Computed values

Compound & Symmetry & System & observed & Theory & Result \\
\hline
rhombohedral As6 Ga7 Sb1 & #160 & - & - & PET-OMAD-S (machine-learned potential) & incompressibility 60 GPa \\
monoclinic bismuth antimonate & #14 & (001) in-plane biaxial strain of -1.5% & unstrained BiSbO4 (C2/c): volume 12.86 Å³/atom (293 K, diffraction) & PBEsol & V/N 14.6 A^3/atom \\